When In$_2$AlN$_3$ (indium aluminum nitride) in P-3m1, No. 164 is calculated with PET-OMAD-S+D3(BJ) (machine-learned potential), the volume is 10.9 Å³/atom. Experimentally, unstrained CaS (Fm-3m) has a volume of 23.03 Å³/atom (diffraction). We ran r2SCAN+rVV10 on NaCl-type CaS (uniaxial strain ∥ [001]: +1%) and found that its volume is 23.1 Å³/atom. We ran LDA on LiNi$_2$Si (lithium nickel silicide) in Fm-3m, No. 225 and found that its volume is 10.0 Å³/atom. When PbSe (Fm-3m) is measured, the volume is 28.45 Å³/atom (120 K, diffraction). When rock-salt PbSe is calculated with LDA+SOC, the volume is 27.5 Å³/atom. As measured, unstrained ScN (Fm-3m) has a volume of 11.39 Å³/atom (diffraction). When cubic ScN (-2.4% biaxial strain parallel to (001)) is calculated with CHGNet 0.3.0 (machine-learned potential), the volume is 11.2 Å³/atom. In experiments on HfRu (Pm-3m), the volume is 16.77 Å³/atom (diffraction). When B2 HfRu in Pm-3m, No. 221 is calculated with LDA, the volume is 16.1 Å³/atom. As measured, unstrained BaO2 (I4/mmm) has a volume of 16.52 Å³/atom (diffraction). When tetragonal BaO$_2$ in I4/mmm, No. 139 (-1.2% biaxial strain parallel to (001)) is calculated with GGA-PBE, the volume is 16.9 Å³/atom. We ran r²SCAN on YNiBC in P4/nmm, No. 129 and found that its volume is 12.0 Å³/atom. When intermetallic TiWCo$_6$ in P-6m2, No. 187 is calculated with r²SCAN, the volume is 11.2 Å³/atom. When Sn (I41/amd) at ambient pressure is measured, the volume is 27.06 Å³/atom (298 K, diffraction). We ran GFN1-xTB (tight binding) on beta-Sn in I41/amd (at 2 GPa) and found that its volume is 21.9 Å³/atom. When NaYSe2 in R-3m (-0.8% biaxial strain in the (0001) plane) is calculated with GGA-PBE, the volume is 25.9 Å³/atom. When unstrained SiC (R3m) is measured, the volume is 10.33 Å³/atom (diffraction). When SiC in P3m1, No. 156 (-1.5% biaxial strain parallel to (0001)) is calculated with PBE+D3(BJ), the volume is 10.4 Å³/atom. In experiments on unstrained LiCl (Fm-3m), the volume is 17.00 Å³/atom (diffraction). We ran r²SCAN on rock-salt LiCl (+1.5% biaxial strain parallel to (110)) and found that its volume is 16.9 Å³/atom. We ran AM05 on NiRu in P4/mmm and found that its volume is 11.8 Å³/atom. We ran r²SCAN on YOs2Si2 in I4/mmm and found that its volume is 16.7 Å³/atom. In experiments on AgI (P63mc) at ambient pressure, the volume is 34.03 Å³/atom (diffraction). We ran PBEsol+D3 on β-AgI in P6$_3$mc, No. 186 (P = 2 GPa) and found that its volume is 30.9 Å³/atom. When Hf$_2$CN in P-3m1, No. 164 is calculated with GGA-PBEsol, the volume is 11.9 Å³/atom. Experiment gives LiPd (P-6m2) a volume of 13.70 Å³/atom (diffraction). When intermetallic LiPd in P-6m2, No. 187 is calculated with PET-MAD-S 1.6 (machine-learned potential), the volume is 13.8 Å³/atom. As measured, Ta (Im-3m) has a volume of 18.01 Å³/atom (diffraction). When Ta in Im-3m, No. 229 is calculated with GGA-PBE, the volume is 18.3 Å³/atom. In the lab, unstrained Ba (Im-3m) shows a volume of 63.44 Å³/atom (300 K, diffraction). When Ba-I (uniaxial strain ∥ [111]: -1.2%) is calculated with GGA-PBEsol, the volume is 57.5 Å³/atom. When B2 W$_{0.5}$Mo$_{0.5}$ is calculated with LDA, the volume is 15.2 Å³/atom. When 211 MAX phase V$_2$AlC is calculated with PET-MAD-S 1.6 (machine-learned potential), the volume is 11.8 Å³/atom. As measured, ZnSe (F-43m) has a volume of 22.76 Å³/atom (diffraction). When sphalerite ZnSe is calculated with PBEsol+D3(BJ), the volume is 22.3 Å³/atom. When Pb$_2$Si (lead silicide) in Fm-3m, No. 225 is calculated with PET-OMAD-S (machine-learned potential), the volume is 28.4 Å³/atom. When MgZnO2 in P-6m2 (-3% biaxial strain in the (0001) plane) is calculated with optB88-vdW, the volume is 11.1 Å³/atom. We ran r²SCAN on cubic Laves phase Al2La in Fd-3m and found that its volume is 22.4 Å³/atom. In the lab, unstrained ZnO (P63mc) shows a volume of 11.90 Å³/atom (293 K, diffraction). When B3 ZnO (uniaxial strain ∥ [111]: -4.5%) is calculated with GGA-PBEsol, the volume is 11.6 Å³/atom. When NbTa$_2$CN$_2$ in P-6m2, No. 187 is calculated with r²SCAN, the volume is 11.0 Å³/atom. When SrSnGe (strontium tin germanide) in P-6m2, No. 187 is calculated with GGA-PBEsol, the volume is 28.5 Å³/atom. We ran r²SCAN on ordered Ta$_{0.5}$Nb$_{0.5}$C in P-6m2, No. 187 and found that its volume is 11.5 Å³/atom. We ran r²SCAN on ordered Al$_{0.75}$In$_{0.25}$ in I4/mmm, No. 139 and found that its volume is 18.4 Å³/atom. We ran PET-MAD-S 1.6 (machine-learned potential) on ZrSiC$_2$ in P3m1, No. 156 and found that its volume is 13.4 Å³/atom.